formula	space group	system	expt.	method	remark	conduction band minimum below the vacuum level [eV]
(100) orthorhombic In4GaP5 surface	Imm2, No. 44	thickness t = 8.2 Å	-	DFT-r2SCAN	-	3.93
monoclinic BiSbS3	Cm, No. 8	freestanding sheet, 2-layer	-	DFT-r2SCAN	doubtful	5.21
Si3CGe2	P3m1	(11-20) surface, 3.6 Å film	-	DFT-PBEsol	-	4.41
sphalerite (zinc sulphide)	-	(110)-oriented surface, thickness t = 5.7 Å	electron affinity 3.8 eV ((110) face, photoemission ionisation energy minus band gap)	PBEsol+D3	-	3.71
(110) zincblende boron antimonide surface	-	thickness t = 9.2 Å	-	DFT-r2SCAN	-	4.54
HfZrO4	P21/c	(001) surface, 10.7 Å film	-	DFT-PBEsol	-	3.02
rhombohedral MnBi2Se2Te2	R3m, No. 160	freestanding sheet, 2-layer	-	rev-vdW-DF2	doubtful	4.15
(010) orthorhombic PdSeS surface	Pca21, No. 29	thickness t = 11.4 Å	-	DFT-HSE06	doubtful: the step to a band edge, which was taken from another method's bands, may not hold here	5.20